DFT results

Formula & Symmetry & Case & Method & Volume [Å³ per atom] & observed \\
\hline
hexagonal tantalum vanadium nitride (Ta$_{2}$VN$_{3}$) & P$\bar{6}$, No. 174 & - & GGA-PBEsol & 10 & - \\
tetragonal Al$_{2}$SbAs & P$\bar{4}$m2, No. 115 & 1 + 1 superlattice & r²SCAN & 26 & - \\
rhombohedral InScGaAlO$_{6}$ & R3, No. 146 & 2 + 2 superlattice & MACE-MPA-0 (machine-learned potential) & 11 & - \\
C15 ZrV$_{2}$ & - & - & r²SCAN & 16 & volume 17.15 Å³/atom (diffraction) \\